Simulation summary

Compound  Space group  Case  measured  Functional  Remark  Result
PbSnSSe  P2/m  neutral Pb interstitial, 32-atom cell, from the pure elements  -  LDA  -  ΔE_f 2.84 eV
CaMg5AlIn  C2/c, monoclinic  -  -  r²SCAN  doubtful  density of states within about 0.4 eV of the Fermi energy 0.315 states/eV per atom
Co3Ga  I4/mmm  (100) surface, 7.2 Å film  -  GGA-PBEsol  -  density of states within about 0.2 eV of the Fermi energy 1.461 states/eV per atom; near-E_F spin polarization -67.77 %; largest local magnetic moment (spin contribution) 1.802 μB
IrNiCu2Al4  Cmm2, orthorhombic  neutral V_Ir, 32-atom supercell  -  r²SCAN  -  mean outward displacement of first-shell atoms from the defect site -0.040 Å; largest atomic shift in the host crystal 0.117 Å
NiC2N2S2  C2/m, monoclinic  -  ordered moment 1.75 μB (for Ni, 1.5 K, neutron powder diffraction)  TASK  -  largest local magnetic moment (spin contribution) 1.493 μB
HfTaNiSi2  C2/m, monoclinic  -  -  GGA-PBEsol  -  Debye temperature derived from elastic moduli 425.8 K
Ti3In2Se6  C2/m  -  -  MACE-MPA-0 (machine-learned potential)  without LO-TO splitting  highest-frequency Γ mode without LO–TO splitting 252 cm^-1
Mg3Sc4Ru  P4/mmm, tetragonal  (1 1 0)-oriented surface, film 9.1 angstroms in thickness  -  GGA-PBEsol  -  density of states within about 0.2 eV of the Fermi energy 1.182 states/eV per atom